{"compound": "GaCaGeH", "space_group": "P3m1, No. 156", "method": "r2SCAN meta-GGA", "cell volume per atom [Å³ per atom]": 17.6, "experiment": "volume 17.90 Å³/atom (diffraction)"}
{"compound": "VGaO2Se2", "space_group": "P-6m2, No. 187", "method": "PBE+D3(BJ)", "computed band gap [eV]": 0.00}